First-principles data

trigonal Ti₂Mo₂Se₅Te₃ [P3m1, #156] by rVV10 (remark: without LO-TO splitting) -> maximum zone-center phonon frequency (no LO-TO splitting) 310 1/cm
tetragonal CsMg₄P₃ [P4/mmm, #123] by DFT-r2SCAN (remark: without LO-TO splitting) -> maximum zone-center phonon frequency (no LO-TO splitting) 364 1/cm
α-PbO2-type germanium(IV) oxide by DFT-r2SCAN (remark: without LO-TO splitting) -> maximum zone-center phonon frequency (no LO-TO splitting) 821 1/cm; vs expt.: GeO2 (rutile, P42/mnm): highest zone-centre phonon = 870 cm⁻¹ (B2g Raman)
trigonal InGa₃P₂Sb₂ [P3m1, #156] by DFT-PBEsol (remark: without LO-TO splitting) -> maximum zone-center phonon frequency (no LO-TO splitting) 343 1/cm
tetragonal La₂Zr₂O₅Te₂ [I4/mmm, #139], at a pressure of 6 GPa by DFT-HSE06 (remark: without LO-TO splitting) -> maximum zone-center phonon frequency (no LO-TO splitting) 866 1/cm
tetragonal ZrHfSn [P4/nmm, #129] by PET-MAD-S 1.6 (machine-learned potential) (remark: without LO-TO splitting) -> maximum zone-center phonon frequency (no LO-TO splitting) 187 1/cm
D022 Pd₃In, +2% (110) biaxial strain by SOGGA (remark: without LO-TO splitting) -> maximum zone-center phonon frequency (no LO-TO splitting) 202 1/cm
cubic Zr₃InN [Pm-3m, #221] by HISS (remark: without LO-TO splitting) -> maximum zone-center phonon frequency (no LO-TO splitting) 489 1/cm
orthorhombic CuPSe [Pnma, #62] by DFT-PBEsol (remark: without LO-TO splitting) -> maximum zone-center phonon frequency (no LO-TO splitting) 416 1/cm
rhombohedral AlBN₂ [R3m, #160], at a pressure of 10 GPa by DFT-r2SCAN (remark: without LO-TO splitting) -> maximum zone-center phonon frequency (no LO-TO splitting) 1200 1/cm
monoclinic KZrO₃ [C2/m, #12] by MACE-MPA-0 (machine-learned potential) (remark: without LO-TO splitting) -> maximum zone-center phonon frequency (no LO-TO splitting) 963 1/cm
trigonal Ta₂WSnSe₈ [P3m1, #156] by rVV10 (remark: without LO-TO splitting) -> maximum zone-center phonon frequency (no LO-TO splitting) 264 1/cm
orthorhombic Sn₂Ge₃C [Imm2, #44] by DFT (LDA) (remark: without LO-TO splitting) -> maximum zone-center phonon frequency (no LO-TO splitting) 641 1/cm
ZrS2 [R-3m] by r²SCAN+D3(BJ) (remark: without LO-TO splitting) -> maximum zone-center phonon frequency (no LO-TO splitting) 326 1/cm; vs expt.: ZrS2 (1T trigonal (phase I), P-3m1): highest zone-centre phonon = 332.7 cm⁻¹ (powder, Raman scattering)
ZrTiHf2O8 [Immm] by DFT-PBEsol (remark: without LO-TO splitting) -> maximum zone-center phonon frequency (no LO-TO splitting) 795 1/cm
Ca2PtGaO6 [R-3], at 8 GPa by DFT-HSE06 (remark: without LO-TO splitting) -> maximum zone-center phonon frequency (no LO-TO splitting) 812 1/cm
tetragonal MgSnO₂ [I4mm, #107] by rVV10 (remark: without LO-TO splitting) -> maximum zone-center phonon frequency (no LO-TO splitting) 551 1/cm
tetragonal Sr₂ZnTe₂F₂ [P-4m2, #115], +3.6% equibiaxial strain in (100), other strain components zero by DFT-PBEsol (remark: without LO-TO splitting) -> maximum zone-center phonon frequency (no LO-TO splitting) 255 1/cm
rhombohedral HgIn₄As₄Se [R3m, #160] by DFT-PBEsol (remark: without LO-TO splitting) -> maximum zone-center phonon frequency (no LO-TO splitting) 219 1/cm
hexagonal BaAu₂Al₃ [P6/mmm, #191] by DFT-PBEsol (remark: without LO-TO splitting) -> maximum zone-center phonon frequency (no LO-TO splitting) 300 1/cm
YSH [P63/mmc], +2% biaxial strain in the (11-20) plane by DFT-r2SCAN (remark: without LO-TO splitting) -> maximum zone-center phonon frequency (no LO-TO splitting) 1196 1/cm
cubic K₂NaP [F-43m, #216] by PET-OMat-S (machine-learned potential) (remark: without LO-TO splitting) -> maximum zone-center phonon frequency (no LO-TO splitting) 154 1/cm
hexagonal YTeF [P6₃mc, #186] by DFT-r2SCAN (remark: without LO-TO splitting) -> maximum zone-center phonon frequency (no LO-TO splitting) 293 1/cm
V4InGa [C2/m] by DFT-PBEsol (remark: without LO-TO splitting) -> maximum zone-center phonon frequency (no LO-TO splitting) 301 1/cm
monoclinic InGa₃NAs₃ [Pm, #6] by DFT-r2SCAN (remark: without LO-TO splitting) -> maximum zone-center phonon frequency (no LO-TO splitting) 549 1/cm
monoclinic RuAsSe [P2₁/c, #14] by DFT-PBEsol (remark: without LO-TO splitting) -> maximum zone-center phonon frequency (no LO-TO splitting) 312 1/cm
NaVOBr3Cl [P1] by rVV10 (remark: without LO-TO splitting) -> maximum zone-center phonon frequency (no LO-TO splitting) 852 1/cm
spinel magnesium orthogermanate, uniaxial strain ∥ [001]: +1.5% by HISS (remark: without LO-TO splitting) -> maximum zone-center phonon frequency (no LO-TO splitting) 812 1/cm; vs expt.: unstrained Mg2GeO4 (Fd-3m): highest zone-centre phonon = 777 cm⁻¹ (powder, Raman)
Ti4S5 [I4/m] by MACE-MPA-0 (machine-learned potential) (remark: without LO-TO splitting) -> maximum zone-center phonon frequency (no LO-TO splitting) 279 1/cm
K3AgC4N4 [R3c] by DFT-r2SCAN (remark: without LO-TO splitting) -> maximum zone-center phonon frequency (no LO-TO splitting) 2154 1/cm
rhombohedral NaCuF₆ [R-3m, #166], at a pressure of 1.5 GPa by PET-OMat-S (machine-learned potential) (remark: without LO-TO splitting) -> maximum zone-center phonon frequency (no LO-TO splitting) 592 1/cm
tetragonal CuCd₂AlSe₄ [I-42m, #121] by PET-OMat-S (machine-learned potential) (remark: without LO-TO splitting) -> maximum zone-center phonon frequency (no LO-TO splitting) 326 1/cm